GGA-PBEsol gives Y$_{4}$Al$_{2}$O in I4/mmm, tetragonal (in the unit cell of Y$_{4}$In$_{2}$O) (remark: doubtful) a resistivity ρ at 300 K of 120.1 uOhm cm. r²SCAN gives Y2CoNiB2N2 in P-4m2 a resistivity ρ at 300 K of 27.8 uOhm cm. r²SCAN predicts that Cu$_{2}$Si in R$\bar{3}$m, rhombohedral has a resistivity ρ at 300 K of 10.5 uOhm cm. r²SCAN predicts that Zr2InMg in P4/mmm (on the lattice of Zr2InAl) has a resistivity ρ at 300 K of 31.5 uOhm cm. In the lab, CuAu (Fm-3m) shows a resistivity of 14 μΩ cm (atomically disordered). r²SCAN predicts that CuAu in P-3m1 has a resistivity ρ at 300 K of 4.7 uOhm cm. GGA-PBEsol predicts that ZrTiGe in P-62m has a resistivity ρ at 300 K of 36.9 uOhm cm. When RuB2 (orthorhombic layered, puckered boron honeycomb, Pmmn) is measured, the resistivity is 22.5 μΩ cm (315 K, electrical transport). r²SCAN gives ReB2-type ruthenium diboride a resistivity ρ at 300 K of 35.0 uOhm cm. GGA-PBEsol predicts that ScRuPtSn in I$\bar{4}$m2, tetragonal has a resistivity ρ at 300 K of 10.9 uOhm cm. r²SCAN gives VWCN in Pmn2$_{1}$, orthorhombic (in the unit cell of NbWCN) (remark: doubtful) a resistivity ρ at 300 K of 33.6 uOhm cm. r²SCAN predicts that CuLa$_{2}$N$_{2}$ in I4/mmm, tetragonal has a resistivity ρ at 300 K of 22.5 uOhm cm. r²SCAN gives La$_{2}$Ru$_{2}$GeSi in P4mm, tetragonal a resistivity ρ at 300 K of 65.5 uOhm cm. r²SCAN gives Y$_{4}$SiSeS$_{2}$ in P2/m, monoclinic a resistivity ρ at 300 K of 22.4 uOhm cm. GGA-PBEsol gives HfZrTi$_{2}$Si$_{2}$ in Cm, monoclinic a resistivity ρ at 300 K of 27.4 uOhm cm. GGA-PBEsol gives Sr$_{2}$Rh$_{3}$Al in R$\bar{3}$m, rhombohedral (in the unit cell of Ca$_{2}$Rh$_{3}$Al) a resistivity ρ at 300 K of 19.3 uOhm cm. GGA-PBEsol gives Ti$_{6}$AuAs$_{2}$ in P$\bar{6}$2m, hexagonal a resistivity ρ at 300 K of 47.0 uOhm cm. r²SCAN gives VTaP$_{2}$ in P$\bar{3}$m1, trigonal a resistivity ρ at 300 K of 31.7 uOhm cm.